(H3O)HSO4 (P21/c): calculated and measured properties

Volume. Calculations give 9.23 Å³/atom with r²SCAN+rVV10. Measurements give 9.63 Å³/atom (160 K, diffraction).